Calculated properties

- In2Bi (P63/mmc): DFT (LDA) electronic DOS in a window of about ±0.4 eV centered on the Fermi energy 0.455 states/eV per atom
- MnP<sub>2</sub>SnSe<sub>5</sub>S, two-dimensional structure: DFT (LDA) harmonic average of the effective mass of holes over crystal directions 0.803 m_0, maximum spin magnetic moment on a single atom 3.986 Bohr magnetons
- Bi2O2BrCl (Imma): PBE+D3(BJ) unit-cell parameter a 5.540 Å, lattice parameter b 5.547 Å, length of lattice vector c 15.52 Å
- LaYO<sub>3</sub>(11-20) (P3m1), 5.7 Å film: HSE06@PBE ionization potential 5.0 eV
- Hf2TiSi3C6 (Cm): DFT-PBE highest Γ-point phonon frequency of the simulation cell 755.3 cm⁻¹, ΔE<sub>mix</sub> vs. R3m HfSiC<sub>2</sub> and R3m TiSiC<sub>2</sub> -2.270 meV per atom
- Hf<sub>2</sub>PbSiO<sub>8</sub> (I-4m2): mBJ harmonic average of the effective mass of holes over crystal directions 1.605 m_0
- Zn<sub>2</sub>PBr, two-dimensional structure: DFT-r2SCAN (remark: doubtful) electron affinity χ 3.7 eV
- A15 Nb3Sn (Pm-3n): DFT-PBE average volume per atom 19 A^3/atom; vs measured: volume 18.42 Å³/atom (diffraction)
- TiMnZnPb (Pmm2): PET-OMat-S (machine-learned potential) E<sub>form</sub> 0.2 eV/atom
- RuNiAl<sub>3</sub> (I4mm): DFT-PBEsol E<sub>form</sub> -0.6 eV/atom
- α-KHF2 (I4/mcm): HSE06@PBE calculated VBM–CBM gap 9.4 eV
- NbTi<sub>3</sub>C<sub>4</sub> (R-3m), phosphorus incorporated on the carbon sublattice (P<sub>C</sub>) (next to 3 Nb and 3 Ti), 25% P: WC electronic DOS in a window of about ±0.4 eV centered on the Fermi energy 0.343 states/eV per atom
- Hg<sub>7</sub>S<sub>2</sub>Te<sub>5</sub> (Cm): Stillinger-Weber (force field) G<sub>Hill</sub> 15.79 GPa, aggregate Young's modulus Y (VRH) 42.66 GPa, ν<sub>VRH</sub> 0.351, longitudinal sound speed in the polycrystalline material 2.920 km/s, v<sub>t</sub> (polycrystal) 1.399 km/s, Debye temperature from elastic constants 149.1 K
- MgZnO2 (R-3m), (11-20) surface, 6.1 Å film: DFT-PBEsol ionization potential 4.8 eV
- FePd3 (Pmmm): MACE-MPA-0 (machine-learned potential) (remark: without LO-TO splitting) ω<sub>max</sub>(Γ) 201 cm⁻¹
- K<sub>2</sub>Au<sub>3</sub> (Immm): optB86b-vdW (remark: doubtful: it includes the strain energy of another functional's geometry) E<sub>form</sub> -0.3 eV/atom
- SbVTe<sub>4</sub>(100) (Pmn2<sub>1</sub>), 3.6 Å film: DFT-PBEsol surface energy 0.3 J/m^2
- face-centered cubic Al, neutral carbon interstitial defect (C<sub>i</sub>), 36-atom cell, from the pure elements: DFT-PBEsol (remark: doubtful) formation energy 1.4 eV
- alpha-B (R-3m), neutral B vacancy (6-fold site), 48-atom cell, from the pure elements: SevenNet-l3i5+D3(BJ) (machine-learned potential) formation energy 2.7 eV
- delta-TiH2 (Fm-3m), (111) surface, 23.0 Å film: DFT-PBEsol (remark: doubtful: it includes the strain energy of another functional's geometry) surface energy 1.6 J/m^2
- Se (Pm-3m), I substituting for Se, 1 in 64: DFT-PBEsol (remark: doubtful) substitutional energy 0.4 eV
- NiO (P42/mmc), (101) surface, 12.1 Å film: DFT-PBEsol work function 5.1 eV; vs measured: NiO (NaCl type, Fm-3m): work function 5.55 eV
- In<sub>4</sub>NSb<sub>3</sub> (P-4m2), cadmium incorporated on the indium sublattice (Cd<sub>In</sub>) (next to 2 N), 25% Cd: SCAN electronic DOS in a window of about ±0.4 eV centered on the Fermi energy 0.207 states/eV per atom
- ordered W<sub>0.5</sub>Mo<sub>0.5</sub>C (Pmm2), boron incorporated on the carbon sublattice (B<sub>C</sub>) (next to 4 Mo and 2 W), 12.5% B: DFT-PBEsol unit-cell parameter a 2.830 Å, lattice parameter b 2.904 Å, length of lattice vector c 5.025 Å, doped-site bond distance d<sub>avg</sub>, averaged over the 6 nearest neighbours 2.209 Å, relative change in volume per atom 1.075 %
- WPtPd(100) (Imm2), 4.1 Å film: MACE-MPA-0 (machine-learned potential) surface energy 2.7 J/m^2
- NiPtGeSi(100) (Pmn2<sub>1</sub>), 3.6 Å film: DFT-PBEsol electronic DOS in a window of about ±0.2 eV centered on the Fermi energy 0.603 states/eV per atom
- ZrSi5N8 (I-4), V substituting for Si (site 1 of 2), 1 in 10: mBJ (remark: doubtful) total spin moment per cell 1 Bohr magnetons
- TiSiN<sub>2</sub>O (Cc): DFT-PBEsol Debye temperature from elastic constants 546.6 K
- Al<sub>4</sub>HfZrC<sub>5</sub> (R3m), zinc incorporated on the aluminum sublattice (Zn<sub>Al</sub>) (site 1 of 4), 1 in 12: DFT-PBEsol electronic DOS in a window of about ±0.4 eV centered on the Fermi energy 0.201 states/eV per atom
- Ag(111) (Fm-3m), 21.5 Å film: DFT-PBE surface energy 0.8 J/m^2; vs measured: Ag (Fm-3m): mean surface energy 1.13 J/m² (solid-vapor interface)
- ordered W<sub>0.4</sub>Mo<sub>0.6</sub>(100) (C2/m), 19.2 Å film: DFT-PBEsol mean distance to the closest neighbouring atom 2.644 Å, slab thickness between the outermost nuclei 17.59 Å, separation of the closest pair of atoms 2.503 Å
- Si<sub>3</sub>As<sub>2</sub>P, two-dimensional structure: DFT (LDA) (remark: doubtful: it includes the strain energy of another functional's geometry) ΔE<sub>mix</sub> vs. isostructural 2D SiP and 2D SiAs 5.538 meV per atom